Q: What does PBE give for hexagonal WN [P-6m2]?
A: The average volume per atom is 10.3 Å³/atom.
Experimentally, WN (P-6m2) has a volume of 10.23 Å³/atom (diffraction).

Q: What does PBEsol give for Ge7Sn2Si [Imm2]?
A: The near-Fermi-level density of states (DOS, window half-width ≈ 0.4 eV) is 0.058 states/eV per atom and the ΔH_mix relative to Ge7Si3 (Cm) and Ge7Sn3 (Cm) is 15.64 meV/atom.

Task: estimate the PBE result for In3W [Fm-3m].
Answer: theoretical density 10.09 g/cm³, ⟨dNN⟩ 3.045 Å, lattice constant a 7.033 Å, average distance from W to its 8 nearest neighbors 3.045 Å and average distance from In to its 8 nearest neighbors 3.045 Å

Q: What does LDA give for oxygen incorporated on the nitrogen sublattice in Na3N [P6/mmm] (dopant: O, 25%)?
A: The near-Fermi-level density of states (DOS, window half-width ≈ 0.4 eV) is 0.122 states/eV per atom.

Task: estimate the PBEsol result for LaNdO3 [P3m1].
Answer: highest spin magnetic moment among all atomic sites 3.038 μ_B

Q: What does optB88-vdW give for Nb5TeSeS2 [Cm] (remark: doubtful: it includes the strain energy of another functional's geometry)?
A: The ΔH_mix relative to Nb5Se2S2 (C2/m) and Nb5Te2S2 (C2/m) is 5.483 meV/atom.

Q: What does PBEsol give for the NaCoF4 (010) surface [Cmmm] (slab thickness = 10.7 Å)?
A: The electron affinity χ is 7.02 eV.

Task: estimate the PBEsol result for the TiNbMo2 (010) surface [Imm2] (slab thickness = 6.6 Å).
Answer: surface energy 2.74 J m⁻²

Q: What does r2SCAN give for the ordered PbS0.5Te0.5 (11-20) surface [R-3m] (slab thickness = 4.4 Å)?
A: The ionisation energy is 4.95 eV.

Task: estimate the PBEsol result for the (001) surface of pyrite-type SiP2 [Pa-3] (8.5 Å film).
Answer: near-Fermi-level density of states (DOS, window half-width ≈ 0.2 eV) 0.089 states/eV per atom

Q: What does PBE give for a sheet of 2H-WTe2 [P63/mmc] (3 layers)?
A: The theoretical lowest direct bandgap is 1.049 eV.

Q: What does PBE+D3(BJ) give for a sheet of Bi2Sb4Se2Te7 [C2/m] (2 layers)?
A: The ⟨dNN⟩ is 3.004 Å, the thickness d from the bottommost to the topmost atom is 17.43 Å and the avg. interlayer spacing is 9.969 Å.